Computed values

[r²SCAN] LuIrH3 (space group Pm-3m, cubic): calculated bandgap energy = 0.00 eV
[r²SCAN] Na2AgTaO4 (space group P2/c): calculated bandgap energy = 2.61 eV
[HSE06] KAcO2 (space group R-3m, rhombohedral): calculated bandgap energy = 4.54 eV
[HSE06] molybdenum diselenide (space group P31m, trigonal): calculated bandgap energy = 1.00 eV; vs lab value: MoSe2 (2H, P63/mmc): band gap = 1.1 eV (indirect, bulk)
[HSE06] AgBiSBr2 (space group Cmcm, orthorhombic): calculated bandgap energy = 1.34 eV
[GW (G0W0@r2SCAN)] CaTiSiO5 (space group C2/c): calculated bandgap energy = 5.35 eV
[r2SCAN+rVV10] LuHCl (space group R-3m, rhombohedral): calculated bandgap energy = 0.00 eV
[HSE06] NaAsS2 (space group P2_1, monoclinic): calculated bandgap energy = 2.22 eV; vs lab value: NaAsS2 (P21/c): band gap = 2.23 eV
[HSE06] double perovskite Ba2MgWO6 (space group Fm-3m): calculated bandgap energy = 4.34 eV
[HSE06] zinc germanate (space group I-42m, tetragonal): calculated bandgap energy = 3.99 eV; vs lab value: Zn2GeO4 (R-3): band gap = 4.68 eV
[r2SCAN+rVV10] KBaInBr4 (space group Cc): calculated bandgap energy = 3.45 eV
[HSE06] Pr4O5Se (space group Cm, monoclinic) (remark: 4f levels left out): calculated bandgap energy = 4.08 eV
[HSE06] Cd2AlSbSe2 (space group Pmn2_1, orthorhombic): calculated bandgap energy = 1.05 eV
[HSE06] cesium tetrafluoroargentate(III) (space group I4/mcm, tetragonal): calculated bandgap energy = 4.03 eV
[DD-r2SCANH with spin-orbit coupling] SrSbO2Cl (space group Cmcm, orthorhombic): calculated bandgap energy = 5.30 eV
[HSE06] bismuth sulfide iodide (space group P4/mmm, tetragonal): calculated bandgap energy = 0.48 eV; vs lab value: BiSI (Pnma): optical gap = 1.64 eV (optical absorption)
[HSE06] Cr2SeS2 (space group C2/m, monoclinic): calculated bandgap energy = 0.51 eV
[HSE06] HgAs2O6 (space group P-31m, trigonal): calculated bandgap energy = 2.69 eV
[HSE06] Li3CuTiSe4 (space group P-42m, tetragonal): calculated bandgap energy = 2.37 eV
[HSE06] Zn2GaTe2Cl3 (space group C2, monoclinic): calculated bandgap energy = 3.76 eV
[vdW-DF-cx] antimony arsenide (space group Pnma, orthorhombic): calculated bandgap energy = 0.00 eV; vs lab value: SbAs (R3m): band gap = 0 eV (metallic, no gap)
[HSE06] boron nitride (space group P-6m2, hexagonal): calculated bandgap energy = 5.68 eV; vs lab value: optical gap = 6.04 eV (deep-UV cryogenic micro-photoluminescence of the exciton)
[HSE06] strontium hydride bromide (space group P4/nmm, tetragonal): calculated bandgap energy = 4.82 eV
[HSE06] Sn3AsBr3 (space group R3m): calculated bandgap energy = 1.03 eV